Simulation summary

2H-copper gallium oxide; DFT-LDA; length of lattice vector a 2.936 angstrom; lattice parameter c 11.28 angstrom; density 6.519 g/cm³; average nearest-neighbor distance 1.855 angstrom; minimum nearest-neighbour distance 1.817 angstrom [lab value: CuGaO2 (R-3m): density 6.034 g/cm³ (X-ray)]
TiCuAl [P3m1]; PET-OMAD-S (machine-learned potential); B0 111 GPa
chalcopyrite zinc silicon phosphide; BLYP+D3(BJ); calculated largest spacing between adjacent energy levels near the Fermi level 1.472 eV; calculated HOMO-LUMO energy gap ΔEHL 1.472 eV [lab value: band gap 2.17 eV (chalcopyrite)]
Ti3Pb(0001) [P6_3/mmc], thickness t = 7.1 Å; GGA-PBE; vacuum work function 4.2 eV
InSb, (10-10) film, about 12 Å thick, with P for the outermost Sb; GGA-PBEsol; calculated band gap 0.4 eV
LaIrIn5 [P4/mmm], neutral lanthanum monovacancy (V_La), supercell of 28 atoms; GGA-PBE; average outward movement of the atoms coordinating the defect site -0.112 angstrom; largest displacement magnitude among host-lattice atoms 0.148 angstrom
hexagonal diamond silicon(11-20) [P6_3/mmc], slab thickness 9.6 Å, H-passivated; GGA-PBE; calculated band gap 1.3 eV [lab value: bulk Si (4-layer polytype, P63/mmc): band gap 1.2 eV (optical transmission)]
R-Nb2O5 [C2/m]; GGA-PBE; minimum nearest-neighbour distance 1.782 angstrom
copper, neutral oxygen interstitial (O_i), supercell of 27 atoms; GGA-PBE (remark: doubtful: the result may have an error that comes from the set-up or the analysis); electronic DOS in a window of about ±0.4 eV centered on the Fermi energy 0.282 states/eV per atom
Ga2AlAs3(0 1 0) [Imm2], thickness t = 18.1 Å; PET-OMat-S (machine-learned potential); surface energy σ 0.6 J m⁻²
ordered NbAs0.5P0.5 [Imm2]; SevenNet-l3i5 (machine-learned potential); B0 175 GPa
CoSbS [P213], neutral Sb vacancy, 24-atom cell, from the pure elements; r²SCAN (remark: doubtful); E_form 2.6 eV